DFT results

hybrid DFT (HSE06) run on NaI (sodium iodide) in Fm3̄m, (110) surface plane, 6.8 Å thick finished: ionization energy = 6.11 eV; vs measured: NaI (Fm-3m): ionisation energy = 7.3 eV (photoemission threshold)
DFT (r2SCAN) run on C in Fd-3m, (111) surface, 6.2 Å film, hydrogen-capped finished: ionization energy = 3.90 eV
HSEsol run on Hf₄S₄TeSe₃, two-dimensional (2D) nanosheet (remark: doubtful) finished: ionization energy = 5.74 eV
DFT (r2SCAN) run on CdTe (cadmium telluride), slab cut parallel to the (110) plane, approx. thickness 12 Å, S instead of the outermost Te finished: ionization energy = 5.65 eV
PBE0@PBE run on Hf2ZrS6 in C2/m, sheet, 2 layers finished: ionization energy = 7.20 eV
PBE0@PBE run on Na₂LiGaAs₂(110) surface in Cmce, 13.9 Å thick finished: ionization energy = 4.85 eV
PBE+D3 run on kawazulite (Bi₂Te₂Se), two-dimensional (2D) nanosheet, 1 layer thick finished: ionization energy = 5.40 eV
DFT-PBEsol run on YScN₂(010) surface in C2/m, 6.6 Å thick finished: ionization energy = 3.06 eV
HSE06@PBE run on ZnTe (zinc telluride) in P6₄22, (101̄0) surface plane, 9.9 Å thick finished: ionization energy = 5.19 eV; vs measured: ZnTe (cubic): ionisation energy = 5.76 eV (298 K, photoelectric threshold)
rVV10 run on rhombohedral tungsten disulfide, two-dimensional (2D) nanosheet, 5-layer (remark: doubtful) finished: ionization energy = 4.93 eV; vs measured: WS2 (R3m): ionisation energy = 5.74 eV (film, 1 layer)
rSCAN run on β-MgCl2 in P-3m1, sheet, 3 layers finished: ionization energy = 8.51 eV
optB88-vdW run on zinc-blende CdSe in F-43m, (110) surface, 11.0 Å film finished: ionization energy = 5.89 eV; vs measured: CdSe (wurtzite, P63mc): ionisation energy = 6.62 eV ((110) face, photothreshold)